Calculated properties

ZrNiGe2 (space group Immm) was studied in PET-OMat-S (machine-learned potential), where its E_f equals -0.30 eV per atom. Within DFT (LDA), LiAg2 (space group P2/m) (uniaxially strained by +1.5% along [010], zero transverse strain) is found to have a density of states within about 0.2 eV of the Fermi energy of 0.256 states/eV per atom, a strain energy per atom of 1.363 meV/atom and a uniaxial stress σ (positive in tension) of 1.893 GPa. Within PW91, a free-standing 2D crystal of SnPtS4 (in-plane strain: +1%, biaxial) is found to have a VBM depth below vacuum of 6.25 eV. Within DFT (LDA), CsCl-type MgY is found to have a cell volume per atom of 25.4 Å³/atom. Experiment gives it a volume of 27.65 Å³/atom (diffraction). Within revPBE, LiCrAsBr (space group P3m1) is found to have a reciprocal of the direction-averaged inverse hole effective mass of 1.032 m₀ and a maximum site-projected spin moment of 2.982 μ_B. Within SevenNet-0 (machine-learned potential), EuNb2O6 (space group P4/mmm) (+1% uniaxial strain along [001]) is found to have a cell volume per atom of 14.3 Å³/atom. Within SevenNet-0 (machine-learned potential), Cd2Ge2N3Br3 (space group R3) is found to have an E_f of -0.05 eV per atom. Within CHGNet 0.3.0 (machine-learned potential), tetragonal Pt2Si (ε_[001] = +0.5%, uniaxial) (remark: without LO-TO splitting) is found to have a top zone-centre optical mode of 213 cm^-1. Within PBE+U, Cu6CrMn2F18 (space group P-3m1) is found to have a maximum site-projected spin moment of 4.570 μ_B. Bi2PbSnO6 (space group Pmm2) was studied in DFT-PBE, where its CBM effective mass equals 0.54 m₀. La2ScTiO6 (space group Pm) was studied in PET-OMat-S (machine-learned potential), where its K0 equals 91 GPa. Within MACE-MPA-0 (machine-learned potential), 4H-SiC (space group P63mc) (+0.5% biaxial strain in the (10-10) plane) is found to have a cell volume per atom of 10.7 Å³/atom. Experimentally, unstrained SiC (R3m) has a volume of 10.36 Å³/atom (diffraction). HfTaSiGe (space group Pmm2) was studied in PW91, where its calculated E_gap equals 0.00 eV. SrCaZr2O6 (space group P4/mmm) was studied in DFT-r2SCAN, where its E_f equals -3.47 eV per atom. Within PBE+D3(BJ), MoSeTe (space group P3m1) ((0001)-plane biaxial strain: -0.75%) is found to have a lattice parameter a of 3.360 Å, a lattice constant c of 26.52 Å, a density of 7.753 g/cm³, an average nearest-neighbor distance of 2.606 Å, a shortest bond length from Mo to its first coordination sphere of 2.535 Å and a maximum first-shell bond length around molybdenum of 2.705 Å. Within BLYP, AlB2-type VB2 (space group P6/mmm) (-1% biaxial strain in the (0001) plane) is found to have a density of states within about 0.2 eV of the Fermi energy of 0.466 states/eV per atom, a Fermi-surface average of vF of 4.448 10⁵ m/s, a strain energy per atom of 3.426 meV/atom and a mean in-plane stress (negative in compression) of -6.855 GPa. TiTaAl6 (space group P4/mmm) ((001)-plane biaxial strain: +0.5%) was studied in PET-MAD-S 1.6 (machine-learned potential), where its strain energy per atom equals 0.681 meV/atom and its mean in-plane stress (negative in compression) equals 1.369 GPa. Within PBE+D3(BJ), rhombohedral SbI3 (space group R-3) (at 2 GPa) is found to have a volumetric strain of -10.09 %. Within DFT-PBEsol, Ti7NiSi8 (space group Cm) ((100)-plane biaxial strain: +1.6%) is found to have a lattice parameter a of 9.885 Å, a unit-cell edge length b of 7.348 Å, a lattice constant c of 8.197 Å, a density of 4.408 g/cm³, an average nearest-neighbor distance of 2.460 Å and a shortest bond length from Si to its first coordination sphere of 2.393 Å. Within DFT-HSE06, Al2GeO5 (space group Pnma) (with the lattice vectors of Al2SiO5) is found to have a calculated direct gap Eg,dir of 6.160 eV. Within DFT-r2SCAN, InGa2Al3P6 (space group Pm) is found to have a frequency of the lowest Γ-point optical mode (negative values denote imaginary frequencies) of 64.35 cm^-1. SnSi7C8 (space group Cm) (uniaxially strained by -4.5% along [001], zero transverse strain) was studied in DFT-PBE, where its calculated E_gap equals 1.41 eV. A free-standing 2D crystal of CrMoO6 (in-plane strain: -1%, biaxial) was studied in rSCAN, where its calculated direct gap Eg,dir equals 1.641 eV. Within vdW-DF-cx, MnPd6Ni5 (space group P4/mmm) is found to have a density of states within about 0.4 eV of the Fermi energy of 1.402 states/eV per atom, a spin polarisation near the Fermi level of -58.56 % and a maximum site-projected spin moment of 3.928 μ_B.